Calculated properties

α′H-dicalcium silicate | r²SCAN | volume: 12.7 A^3/atom [observed: volume = 13.72 Å³/atom (diffraction)]
AgCu2NbSe4 in I-42m | vdW-DF-cx | formation energy per atom: -0.37 eV atom⁻¹
BaFeCu5P2 in P4/mmm, no. 123 | r2SCAN+rVV10 | formation energy per atom: -0.36 eV atom⁻¹
Hf4Ir3 in I-43d, no. 220 | PBE | volume: 19.4 A^3/atom
K4Cu3Cl8 in I4/mmm, no. 139 | r2SCAN+rVV10 | net spin moment: 0.00 Bohr magnetons per atom
EuYbPCl in R3m | r²SCAN (remark: the magnetic order is undecided) | maximum magnetic moment on an individual atom: 6.81 Bohr magnetons | saturation magnetization: 0.81 T | absolute DOS spin polarization at EF: 85 % | min(E_non-FM) − EFM: 2 meV per magnetic atom
MnAuZn in Pnma, no. 62 | r²SCAN | maximum magnetic moment on an individual atom: 4.09 Bohr magnetons | saturation magnetization: 1.05 T | absolute DOS spin polarization at EF: 9 % | min(E_non-FM) − EFM: 22.3 meV per magnetic atom
tricobalt boride (Co3B) in I-4, no. 82 | r²SCAN | formation energy per atom: -0.10 eV atom⁻¹
Li3FeIn2O6 in C2/m, no. 12 | r2SCAN+U | mass per unit volume: 5.38 g/cm^3 | signed distance to the hull of all other phases (positive above): 38 meV per atom
Ba3La2Al2O7(O2)2 in I4mm, no. 107 | HSE06 | computed electronic band gap: 1.16 eV
Na3Mn4O8 in C2/m, no. 12 | r²SCAN | maximum magnetic moment on an individual atom: 3.22 Bohr magnetons | saturation magnetization: 0.00 T | min(E_non-FM) − EFM: -53 meV per magnetic atom
LiBiS2 in Fd-3m | PBE | formation energy per atom: -0.75 eV atom⁻¹
Ta5NbCN2 in Cm, no. 8 | r²SCAN | formation energy per atom: -0.91 eV atom⁻¹
Li2LuYO4 in P-1, no. 2 | HSE06 | computed minimum direct energy gap: 6.04 eV | mass per unit volume: 6.63 g/cm^3
CsPd3Pb5 in P6/mmm, no. 191 | r²SCAN | formation energy per atom: -0.26 eV atom⁻¹
Hf3W5Si2H10 in P4mm, no. 99 | HSE06 | computed electronic band gap: 0.00 eV